Simulation summary

orthorhombic Al4Au2PdPtSr2 (space group #38) was studied in HSE06, where its theoretical band gap equals 0.00 eV.
monoclinic AlFeLa2O6 (space group #12) (biaxial ε∥ = +2%, (001) plane) was studied in r2SCAN, where its largest single-site spin moment (m_max) equals 4.105 μB, its E_strained − E_unstrained equals 10.18 meV per atom and its mean in-plane normal stress in the tension-positive convention equals 7.048 GPa.
Within MACE-MPA-0+D3(BJ) (machine-learned potential), monoclinic Al6As5Sb (space group #6) is found to have an isotropic shear modulus μ (Hill approximation) of 32.78 GPa, a Young's modulus E in the Hill approximation of 86.94 GPa, a ν (Hill average) of 0.326, a theoretical Vickers hardness (Hv, empirical model) of 4.949 GPa, a speed of sound (longitudinal, polycrystalline) of 5.732 km/s and a transverse sound velocity vt of the polycrystalline aggregate of 2.911 km/s.
trigonal MgPbSe3Zn (space group #156) was studied in HSE06, where its mass per unit volume equals 5.114 g/cm^3, its avg. NN distance rNN equals 2.602 Å, its lattice parameter a equals 4.186 Å, its lattice parameter c equals 11.42 Å and its average distance from the Mg site to its 4 nearest neighbors equals 2.560 Å.
Within HSE06, tetragonal Ge2Hf3 (space group #127) (+2.25% shear deformation between [001] and [110]) is found to have a theoretical band gap of 0.00 eV. Experimentally, unstrained Ge2Hf3 (P4/mbm) has a band gap of 0 eV (metallic, no gap).
rhombohedral BiCa2O6Os (space group #148) was studied in r2SCAN, where its onset of the high-absorption region (α ≥ 10/μm) equals 1.929 eV, its power reflection coefficient at 589 nm equals 23.87 %, its index of refraction at 589 nm equals 2.764, its index of refraction at 193 nm equals 1.863 and its optical constant k at λ = 193 nm equals 1.180.
Within PBEsol, cubic Co6InO8 (space group #225) is found to have a cell volume per atom of 11.7 Å3/atom.
tetragonal FeIr8 (space group #139) was studied in PBEsol, where its incompressibility equals 355 GPa.
Within HSE06, MnGe2 (space group I4/mmm) is found to have a total magnetic moment per atom of 1.22 μB/atom.
Within PBEsol+DMFT, VTe2 (space group P63mc) (+0.75% biaxial strain in the (0001) plane) is found to have a largest screened d-shell local moment in the paramagnetic phase of 0.955 μB, a maximum instantaneous local moment of a d shell of 2.120 μB and a quasiparticle mass enhancement 1/Z of 1.904.
tetragonal Al5RhTi4 (space group #123) was studied in BEEF-vdW, where its softest optical mode frequency at q = 0 (negative if unstable) equals 76.98 1/cm.
orthorhombic SSeU (space group #62) (uniaxial [100] strain of +1%) was studied in rVV10, where its cell volume per atom equals 22.8 Å3/atom.
Within AM05, monoclinic Ca4Pd3PtZn2 (space group #5) is found to have a DOS within ~0.2 eV of EF of 0.403 states/eV per atom.
Within HSE06, HfTiRh6 (space group P4/mmm) is found to have a DOS within ~0.2 eV of EF of 0.617 states/eV per atom.
Within r²SCAN+rVV10, cubic CrCs2F6Rb (space group #225) is found to have a largest single-site spin moment (m_max) of 2.544 μB.
tetragonal GeS2Sr (space group #123) was studied in PET-OMat-S (machine-learned potential), where its E_form equals -1.10 eV/atom.
Within LDA, C8H9ClN2O3 (space group P-1) (remark: doubtful) is found to have an electron band mass of 5.07 m0.
orthorhombic Mg2N3P (space group #36) (uniaxial [001] strain of -0.75%) was studied in RS-DDH, where its theoretical direct band gap equals 6.486 eV and its median energy of optical transitions equals 11.55 eV.
trigonal Mg6SSeTe4 (space group #156) was studied in r2SCAN, where its electron band mass equals 0.28 m0.
Within r2SCAN, CuAg6Sn2 (space group P-62m) is found to have a theoretical band gap of 0.00 eV.
Within r2SCAN, magnetite (Fe3O4) (+3% shear deformation between [110] and [001]) is found to have a total magnetic moment per atom of 0.57 μB/atom. Experiment gives unstrained Fe3O4 (magnetite, Fd-3m) a saturation moment per atom of 0.586 μB (0 K).
orthorhombic HfPbSe3 (space group #38) was studied in r2SCAN (remark: doubtful: two programs disagree under PBEsol), where its optical constant k at λ = 193 nm equals 1.676.
tetragonal LaMoO4 (space group #88) was studied in PBEsol, where its largest single-site spin moment (m_max) equals 0.410 μB.
Within r2SCAN, Mg8S3Se4Te (space group P4/mmm) is found to have a harmonic mean of the directional hole effective masses of 0.479 m0.